Formula	Symmetry	System	Method	Remark	Result	experiment
AuSbO<sub>2</sub>	P6<sub>3</sub>/mmc	-	optB88-vdW	-	density of states N(E) averaged over approximately E<sub>F</sub> ± 0.2 eV 0.069 states/eV per atom	-
ordered SnSi<sub>2.5</sub>Ge<sub>0.5</sub>C<sub>3</sub>	R3m	-	SevenNet-0 (machine-learned potential)	-	average volume per atom 13.4 Å^3/atom	-
strontium chloride (SrCl<sub>2</sub>)	P-3m1	-	DD-RSH-CAM	-	calculated E<sub>g</sub>^dir 8.579 eV	SrCl2 (Fm-3m): band gap 7.5 eV
monoclinic Cu<sub>2</sub>SiS<sub>3</sub>	-	at 2.5 GPa	HSE06	-	calculated band-gap energy 2.66 eV	Cu2SiS3 (Cc) at ambient pressure: band gap 2.56 eV (powder)
FeCu<sub>12</sub>In<sub>3</sub>	P4/mmm	-	r2SCAN	-	average volume per atom 13.3 Å^3/atom	-
3R-silver aluminate	-	+1.5% uniaxial strain along [11-20]	SCAN	-	50th-percentile optical transition energy 5.295 eV; E<sub>strain</sub> 2.076 meV atom⁻¹; uniaxial stress (+ tensile, − compressive) 4.225 GPa	-
Y4SiO8	C2/m	at 1.5 GPa	r2SCAN	-	electron band mass 0.57 m0	-
Ge<sub>6</sub>Si<sub>3</sub>C	R3m	+1.2% biaxial strain in the (0001) plane	PBEsol	-	calculated band-gap energy 0.00 eV	-
ZnZr<sub>4</sub>In<sub>5</sub>	P4/mmm	on the lattice of MgZr4In5	HSEsol	-	calculated band-gap energy 0.00 eV	-
Y<sub>3</sub>LuTe<sub>2</sub>SeS	Pm	-	PBEsol	-	E<sub>form</sub> -1.65 eV/atom	-
Mg<sub>2</sub>Hg<sub>5</sub>S<sub>5</sub>Se<sub>2</sub>	Cm	-	PBEsol	doubtful: the gap is so narrow that the bands may be crossed or inverted	calculated band-gap energy 0.03 eV	-
CoFe5	Amm2	-	PBEsol	doubtful	net magnetization 0.07 Bohr magnetons per atom	-
tungsten diselenide (WSe<sub>2</sub>)	P-6m2	at 0.5 GPa	rev-vdW-DF2	-	electron band mass 0.49 m0	-
TaRhCoPt	Pmmm	+0.5% uniaxial strain along [001]	SevenNet-0 (machine-learned potential)	-	E<sub>strain</sub> 0.227 meV atom⁻¹; uniaxial stress (+ tensile, − compressive) 1.005 GPa	-
Ti<sub>6</sub>TlInN<sub>2</sub>	P4/mmm	-	vdW-DF2	-	E<sub>form</sub> -0.68 eV/atom	-
TiNb<sub>5</sub>Ge<sub>3</sub>	R3	-	PBEsol	-	calculated band-gap energy 0.00 eV	-
Ir<sub>6</sub>GaAl<sub>5</sub>	Cmmm	-	r2SCAN	-	E<sub>form</sub> -0.93 eV/atom	-
NiAs-type NbS	P63/mmc	at 5 GPa	HSE06	-	calculated band-gap energy 0.00 eV	-
WTiO<sub>4</sub>	I4<sub>1</sub>md	+0.8% biaxial strain in the (001) plane	PBEsol	-	average volume per atom 10.9 Å^3/atom	-
Zr2Ti2CrN5	Cm	spins 120° spiral	r2SCAN	-	maximum site-projected spin moment 2.310 μ_B; relative energy (ferromagnetic start = 0) 86.55 meV per Cr atom	-
Mg<sub>4</sub>AgAl<sub>3</sub>	P4/mmm	-	r2SCAN	-	calculated band-gap energy 0.00 eV	-
Mg<sub>2</sub>Y<sub>3</sub>Tl	P-3m1	-	PBEsol	-	average volume per atom 26.2 Å^3/atom	-
Mg<sub>2</sub>Nb<sub>2</sub>O<sub>7</sub>	C2/m	-	RS-DDH	-	calculated E<sub>g</sub>^dir 6.191 eV	-
Pb<sub>5</sub>HgSe<sub>3</sub>Te<sub>3</sub>	P3m1	-	GFN1-xTB (tight binding)	-	average volume per atom 27.5 Å^3/atom	-
Sc<sub>4</sub>GaC<sub>2</sub>Pb	P-6m2	-	r2SCAN	-	calculated band-gap energy 0.00 eV	-
Zr<sub>3</sub>AlC	Pm-3m	+0.5% biaxial strain in the (001) plane	N12	-	density of states N(E) averaged over approximately E<sub>F</sub> ± 0.2 eV 0.427 states/eV per atom; E<sub>strain</sub> 0.783 meV atom⁻¹; average in-plane stress (tensile positive) 1.675 GPa	-
ordered BeGeP<sub>1.5</sub>Sb<sub>0.5</sub>	C2	-	LDA	doubtful: the gap is so narrow that the bands may be inverted	hole effective mass m<sub>h</sub>* harmonically averaged over directions 0.196 m0	-
ordered CdS<sub>0.75</sub>Se<sub>0.25</sub>	Pm	+3% shear strain between [100] and [001]	HSE06	-	calculated band-gap energy 1.91 eV	-
Ba<sub>2</sub>CuAgSb<sub>2</sub>	P-6m2	+2% uniaxial strain along [11-20]	N12	-	average volume per atom 29.7 Å^3/atom	-
Pd9NiAg2	P4/mmm	-	r2SCAN	doubtful: the k-mesh, or the interpolation on it, may be too coarse	maximum site-projected spin moment 1.063 μ_B	-
Be<sub>2</sub>Zn<sub>5</sub>S<sub>7</sub>	R3m	+1% biaxial strain in the (0001) plane	PBEsol+D4	-	average volume per atom 17.7 Å^3/atom	-
YMnCuP<sub>2</sub>	I-4m2	-	SevenNet-0 (machine-learned potential)	not the ground state	E<sub>form</sub> -0.82 eV/atom	-